Crystal & Symmetry & System & Theory & Remark & Result & observed \\
\hline
tetragonal V$_{2}$O$_{5}$ & I4/mmm & - & optB88-vdW & - & D(E) averaged from about 0.2 eV below to about 0.2 eV above E$_{F}$ 0.314 states/eV per atom & - \\
D022 Pd$_{3}$V & I4/mmm & at the lattice parameters of TaPd$_{3}$ & WC & - & D(E) averaged from about 0.2 eV below to about 0.2 eV above E$_{F}$ 0.873 states/eV per atom; mean Fermi velocity ⟨v$_{F}$⟩ 2.885 10⁵ m/s; spin polarization near the Fermi level 35.81 %; highest spin magnetic moment among all atomic sites 0.666 μ_B & - \\
trigonal NbMoN & P3m1 & - & GGA-PBEsol & - & D(E) averaged from about 0.2 eV below to about 0.2 eV above E$_{F}$ 0.618 states/eV per atom; mean Fermi velocity ⟨v$_{F}$⟩ 5.476 10⁵ m/s & - \\
W6PdZn & P4/mmm & - & GGA-PBE & - & D(E) averaged from about 0.2 eV below to about 0.2 eV above E$_{F}$ 0.599 states/eV per atom & - \\
hexagonal SnTi$_{2}$ & P6$_{3}$/mmc & (0001) in-plane biaxial strain of +1%, no out-of-plane cell relaxation & GGA-PBE & doubtful & D(E) averaged from about 0.2 eV below to about 0.2 eV above E$_{F}$ 0.621 states/eV per atom & - \\
trigonal NiPtMn & P3m1 & at the lattice parameters of MnFeNi & GGA-PBEsol & - & D(E) averaged from about 0.2 eV below to about 0.2 eV above E$_{F}$ 1.234 states/eV per atom; mean Fermi velocity ⟨v$_{F}$⟩ 3.439 10⁵ m/s; isotropically averaged Drude plasma energy 7.142 eV; intraband plasma frequency ω$_{p}$ (E ∥ ab) 7.726 eV; intraband plasma energy for polarisation parallel to the c axis 5.801 eV; product of resistivity and electron mean free path, averaged over directions 4.462 10⁻¹⁶ Ω m² & - \\
rock-salt LaP & Fm-3m & +2.4% shear strain between [110] and [001] & WC & doubtful & D(E) averaged from about 0.2 eV below to about 0.2 eV above E$_{F}$ 0.115 states/eV per atom & - \\
rhombohedral Cu$_{2}$Ni$_{2}$Co & R3m & (0001) in-plane biaxial strain of +1%, no out-of-plane cell relaxation & GGA-PBE & - & D(E) averaged from about 0.2 eV below to about 0.2 eV above E$_{F}$ 1.001 states/eV per atom; spin polarization near the Fermi level -62.44 %; highest spin magnetic moment among all atomic sites 1.676 μ_B; strain energy 2.906 meV per atom; mean in-plane stress (negative in compression) 4.020 GPa & - \\
ReMoSe$_{4}$ & - & 2D sheet & GGA-PBE & - & D(E) averaged from about 0.2 eV below to about 0.2 eV above E$_{F}$ 0.426 states/eV per atom & - \\
tetragonal NiCo$_{2}$Mn$_{3}$ & P4/mmm & (001) in-plane biaxial strain of +1.6% & LDA (VWN) & - & D(E) averaged from about 0.2 eV below to about 0.2 eV above E$_{F}$ 0.899 states/eV per atom; spin polarization near the Fermi level 56.86 %; highest spin magnetic moment among all atomic sites 3.142 μ_B & - \\
LiTi3O4 & Cmmm & - & DFT-LDA & - & D(E) averaged from about 0.2 eV below to about 0.2 eV above E$_{F}$ 0.439 states/eV per atom & - \\
trigonal PbVCSn & P3m1 & - & DFT-LDA & - & D(E) averaged from about 0.2 eV below to about 0.2 eV above E$_{F}$ 0.865 states/eV per atom; mean Fermi velocity ⟨v$_{F}$⟩ 2.336 10⁵ m/s; spin polarization near the Fermi level 47.98 %; highest spin magnetic moment among all atomic sites 1.142 μ_B & - \\
C1b SnPtMn & - & - & WC & - & D(E) averaged from about 0.2 eV below to about 0.2 eV above E$_{F}$ 0.615 states/eV per atom; mean Fermi velocity ⟨v$_{F}$⟩ 5.130 10⁵ m/s; spin polarization near the Fermi level -19.02 %; highest spin magnetic moment among all atomic sites 3.526 μ_B & ordered moment 3.52 μB (cubic half-Heusler, for Mn, 2 K, powder neutron diffraction) \\
trigonal GaBNAs & P3m1 & - & DFT-LDA & - & D(E) averaged from about 0.2 eV below to about 0.2 eV above E$_{F}$ 0.217 states/eV per atom; mean Fermi velocity ⟨v$_{F}$⟩ 10.27 10⁵ m/s & - \\
Hf3Pt & P63/mmc & - & r2SCAN meta-GGA & - & D(E) averaged from about 0.2 eV below to about 0.2 eV above E$_{F}$ 0.900 states/eV per atom & - \\
rhombohedral SnLuPBr & R3m & ε = +1.5% along [0001], all other strain components zero & r2SCAN meta-GGA & - & D(E) averaged from about 0.2 eV below to about 0.2 eV above E$_{F}$ 0.522 states/eV per atom; mean Fermi velocity ⟨v$_{F}$⟩ 2.544 10⁵ m/s & - \\
monoclinic Ti$_{2}$ZrHfSi$_{4}$ & Pm & (010) in-plane biaxial strain of +3%, no out-of-plane cell relaxation & GGA-PBEsol & - & D(E) averaged from about 0.2 eV below to about 0.2 eV above E$_{F}$ 0.332 states/eV per atom; strain energy 29.23 meV per atom; mean in-plane stress (negative in compression) 9.353 GPa & - \\
CsCl-type FeTi & - & - & AM05 & - & D(E) averaged from about 0.2 eV below to about 0.2 eV above E$_{F}$ 0.310 states/eV per atom; mean Fermi velocity ⟨v$_{F}$⟩ 4.554 10⁵ m/s & - \\
tetragonal AlHgSc$_{6}$C$_{2}$ & P4/mmm & (001) in-plane biaxial strain of -2.25% & GGA-PBE & - & D(E) averaged from about 0.2 eV below to about 0.2 eV above E$_{F}$ 0.610 states/eV per atom & - \\
C54-TiSi$_{2}$ & - & (001) in-plane biaxial strain of +2%, no out-of-plane cell relaxation & WC & - & D(E) averaged from about 0.2 eV below to about 0.2 eV above E$_{F}$ 0.358 states/eV per atom & - \\
tetragonal Sn$_{2}$Ni$_{2}$CuAg$_{3}$ & P$\bar{4}$m2 & - & GGA-PBEsol & - & D(E) averaged from about 0.2 eV below to about 0.2 eV above E$_{F}$ 0.437 states/eV per atom & - \\
post-perovskite IrCaO$_{3}$ & - & under an applied pressure of 8 GPa & GGA-PBEsol & doubtful & D(E) averaged from about 0.2 eV below to about 0.2 eV above E$_{F}$ 0.591 states/eV per atom; highest spin magnetic moment among all atomic sites 0.207 μ_B & - \\
tetragonal PdPtCo$_{2}$Si$_{2}$ & P$\bar{4}$m2 & - & r2SCAN meta-GGA & - & D(E) averaged from about 0.2 eV below to about 0.2 eV above E$_{F}$ 0.470 states/eV per atom & - \\
Cr3Si-type AlMo$_{3}$ & - & - & DFT-LDA & - & D(E) averaged from about 0.2 eV below to about 0.2 eV above E$_{F}$ 0.422 states/eV per atom & - \\